Calculated properties

1. tetragonal Ca$_{4}$AlSn$_{3}$ intermetallic [I4/mcm, tetragonal], (101) slab, 8.0 Å slab: HSE calculated bandgap 0.00 eV
2. Au4ZnCdSi2Se8 [Pm]: r²SCAN calculated bandgap 1.18 eV
3. (110)-oriented tetragonal La$_{2}$AsTe surface [P4/mmm, tetragonal], 15.6 Å slab: HSE03 calculated bandgap 0.00 eV
4. tetragonal ZrScCo$_{4}$Al$_{2}$ intermetallic [P4/mmm, tetragonal]: HSE12s calculated bandgap 0.00 eV
5. WCr intermetallic, (001)-cut slab, thickness ≈ 12 Å, V substituted for the outermost W: DFT-LDA calculated bandgap 0.00 eV
6. HgGeSe [P3m1]: HSE calculated bandgap 0.00 eV
7. ScBr3 [R-3], sheet, 1 layer: HSE06+D3 calculated bandgap 4.48 eV; vs expt.: bulk ScBr3 (R-3): optical gap 3.5 eV (p to d band edge, approximate, optical absorption)
8. tetragonal tantalum vanadium carbide (Ta$_{3}$V$_{2}$C$_{5}$) [I4/mmm, tetragonal], (110) slab, 4.3 Å slab: HSE calculated bandgap 0.00 eV
9. tetragonal Fr$_{3}$Bi intermetallic [I4/mmm, tetragonal]: GGA-PBEsol calculated bandgap 0.00 eV
10. (110)-oriented orthorhombic LaTaO$_{4}$ surface, 11.4 Å slab: N12-SX calculated bandgap 5.55 eV
11. monoclinic cobalt palladium arsenide (CoPdAs$_{6}$) [C2/m, monoclinic], (100) slab, 8.4 Å slab: SG4 calculated bandgap 0.00 eV
12. orthorhombic AuAl intermetallic [Pnma, orthorhombic], (010) slab, 5.3 Å slab: GGA-PBEsol calculated bandgap 0.00 eV; vs expt.: bulk AuAl (monoclinic B31, P21/m): band gap 0 eV (metallic, no gap)
13. monoclinic tin lead cadmium sulfide (SnPb$_{2}$Cd$_{2}$S$_{5}$) [Cm, monoclinic]: HSE calculated bandgap 1.81 eV
14. TiNb2Ru6Al3 [Immm]: HSE calculated bandgap 0.00 eV
15. Ir4CuGa3 [I4/mmm], (100) surface, 4.2 Å film: HSE calculated bandgap 0.00 eV
16. hexagonal Mg$_{3}$Pd$_{2}$Ag$_{3}$ intermetallic [P$\bar{6}$2m, hexagonal], (10$\bar{1}$0) slab, 18.8 Å slab: HSE calculated bandgap 0.00 eV
17. tetragonal magnesium gallium telluride (MgGa$_{2}$Te$_{4}$) [I$\bar{4}$2m, tetragonal], (101) slab, 16.1 Å slab: HISS calculated bandgap 1.96 eV
18. trigonal mercury bismuth arsenide (HgBiAs) [P3m1, trigonal], (11$\bar{2}$0) slab, 10.2 Å slab: HISS+SOC calculated bandgap 0.56 eV
19. Sb4ScBi3Se6Te6 [Pm]: MS0 calculated bandgap 0.49 eV
20. cubic nickel antimonide (NiSb$_{2}$) [Pa$\bar{3}$, cubic], (001) slab, 9.3 Å slab: HSE calculated bandgap 0.00 eV
21. rhombohedral ZrTeHI [R3m, rhombohedral]: rVV10 calculated bandgap 1.19 eV
22. (100)-oriented monoclinic TeSe$_{5}$ surface [C2, monoclinic], 5.3 Å slab: r²SCAN calculated bandgap 0.56 eV
23. monoclinic Sb$_{2}$SSe$_{2}$ [Cm, monoclinic]: DD-r2SCANH calculated bandgap 0.68 eV; vs expt.: Sb2SSe2 (alloy, Pnma): band gap 1.25 eV (nanostructure, optical absorption)
24. (001)-oriented triclinic RbSb$_{2}$Se$_{4}$ surface [P$\bar{1}$, triclinic], 9.3 Å slab: PBEsol+D3 calculated bandgap 1.66 eV